First-principles data

- Rb2OsO2F4 (space group C2/m): DFT-LDA V/N 15 Å³ per atom
- ordered ZrTiGe0.5Si0.5 (space group P4mm), under biaxial strain of -1% in the (001) plane: r²SCAN (remark: without LO-TO splitting) ω_max(Γ) 349 1/cm
- LuRb2SbTe4 (space group P2/m): r²SCAN (remark: doubtful) hole eff. mass (directional harmonic avg.) 0.401 m₀
- ordered In2S2.5Te0.5 (space group C2/m): r2SCAN+rVV10 V/N 24 Å³ per atom
- PbTe2 (space group Pa-3): PET-OMAD-S (machine-learned potential) V/N 37 Å³ per atom
- YHTeSe (space group Pm): PET-MAD-S 1.6+D3(BJ) (machine-learned potential) formation energy per atom -1.2 eV per atom
- AlGaIn2Ca (space group I-4m2): GGA-PBEsol electronic density of states near the Fermi level (within about 0.2 eV) 0.266 states/eV per atom, direction-averaged ωp 4.515 eV, ωp (basal plane) 5.213 eV, Drude plasma energy ħω_p along the c axis 2.607 eV, orientation-averaged ρλ product 21.79 10⁻¹⁶ Ω m², (ρλ)_ab 16.73 10⁻¹⁶ Ω m²
- Na3Li3TePo2 (space group Imm2): TASK calculated E_gap 4.0 eV
- Cu2CaSe2 (space group P-3m1): GGA-PBEsol (remark: doubtful) direction-averaged optical dielectric constant 10.18, n∞ (orientational average) 3.190
- GeP2 (space group Pa-3): r²SCAN V/N 18 Å³ per atom
- Ba2MgCaSe4 (space group P2/m): AM05 (remark: doubtful: it includes the strain energy of another functional's geometry) formation energy per atom -1.7 eV per atom
- SnLa2BaO6 (space group R3): r²SCAN lowest zone-centre optic mode frequency (negative when imaginary) 82.92 1/cm
- RuAsP (space group Pmn21): optB88-vdW calculated smallest direct gap 0.871 eV
- B3PAsSb (space group Cm): GGA-PBEsol electron effective mass 0.29 m₀
- Al4MgSr (space group P6/mmm): PET-MAD-S 1.6 (machine-learned potential) bulk modulus 46 GPa
- CuAgY (space group I4mm): DFT-LDA V/N 18 Å³ per atom
- LiSe3S5 (space group P1): rVV10 V/N 23 Å³ per atom
- Al2InCu3 (space group P4/mmm): LDA (VWN) electronic density of states near the Fermi level (within about 0.2 eV) 0.294 states/eV per atom
- Bi2LaO4Br (space group P4/mmm), uniaxial strain ε = +0.8% along [100]: PET-OMAD-S (machine-learned potential) V/N 18 Å³ per atom
- WVSe2Te2 (space group P3m1): rVV10 V/N 24 Å³ per atom
- SiSTe (space group R-3m), +1.5% biaxial strain in the (0001) plane, other dimensions held: HSE06+D3(BJ) calculated E_gap 0.0 eV
- ZrKF5 (space group Immm): SG4 V/N 21 Å³ per atom [measured: ZrKF5 (P-1): volume 13.64 Å³/atom (293 K, diffraction)]
- Bi2SiO5 (space group Cmc21), (100) plane strained biaxially by -1.5%, remaining dimensions unchanged: MACE-MPA-0 (machine-learned potential) ΔE vs. the undeformed cell 3.633 meV per atom, direction-averaged in-plane stress σip (positive for tension) -2.767 GPa
- CuTiGe (space group I4/mmm): r²SCAN length of lattice vector a 3.633 Å, unit-cell parameter c 13.14 Å, theoretical density 7.049 g/cm^3, average distance from each atom to its closest neighbor 2.545 Å